* Ir7Ti [Fm-3m], +1% (001) biaxial strain: HSE06 lowest optical phonon at the zone centre (negative if imaginary) 103.6 cm⁻¹
* δ-Ni2Al3, uniaxially strained by -3% along [11-20], zero transverse strain: HISS theoretical band gap 0.0 eV
* ZnRh2Hf [Fm-3m]: PBEsol+DMFT largest lasting moment of a d shell in the paramagnet 0.000 μB, largest instantaneous moment of a d shell 1.157 μB, mass enhancement of the quasiparticles 1.040
* AuSrBa2 [P4/mmm]: PBEsol (remark: without LO-TO splitting) highest zone-center phonon frequency 97 cm-1
* Sn3Fe2Si [I4mm]: PBEsol bulk modulus 108 GPa
* In2MgGeO6 [R3]: PBEsol static dielectric constant 13
* IrCoGe2 [Pmn21], under uniaxial strain of -1% in the [010] direction: HSE06 (remark: doubtful: it relaxed to a cell whose proportions differ from the given one's by over 8%) theoretical band gap 0.0 eV
* SnSiO4 [Cmmm], -4.5% equibiaxial strain in (001), other strain components zero: HSE06 theoretical band gap 5.5 eV
* Al4In3P7 [R3m], at the lattice parameters of In3Al4As7: vdW-DF-cx theoretical smallest direct gap 1.033 eV
* Pb4SSe2Te [P2/m], -0.8% (001) biaxial strain: HISS+SOC (remark: doubtful: the gap is so narrow that the bands may be crossed or inverted) theoretical smallest direct gap 0.137 eV
* blue gold (In2Au), under uniaxial strain of +1.5% in the [110] direction: r²SCAN density 9.945 g/cm³, mean distance to the nearest neighbour 2.842 Å, shortest distance from Au to its first shell of neighbours 2.842 Å, longest distance from Au to its first shell of neighbours 2.857 Å, mean transverse strain -0.632 %; vs measured: unstrained In2Au (Fm-3m): density = 10.3 g/cm³
* CdBa2O3 [Immm]: MACE-MPA-0 (machine-learned potential) shear modulus (Hill average) 32.40 GPa, Young's modulus (Hill average) 84.43 GPa, Poisson's ratio (Hill average) 0.303, longitudinal speed of sound in a polycrystal 4.332 km/s, transverse speed of sound in a polycrystal 2.302 km/s, elastic Debye temperature 283.6 K
* Cu2ScAlCl8 [C2]: DD-r2SCANH theoretical band gap 5.9 eV
* rock-salt ZrC [Fm-3m], -1.5% biaxial strain in the (110) plane: MS-PBEl volume 13 Å³/atom; vs measured: unstrained ZrC (Fm-3m): volume = 12.98 Å³/atom (298 K, diffraction)
* Heusler SnCo2Sc, under 20 GPa: vdW-DF-C09 net magnetic moment 0.2 μB/atom; vs measured: SnCo2Sc (Fm-3m) at ambient pressure: saturation moment per atom = 0.255 μB (at 4.2 or 5 K)
* NiZr3O [Cmcm], +1% (001) biaxial strain: r²SCAN volume 16 Å³/atom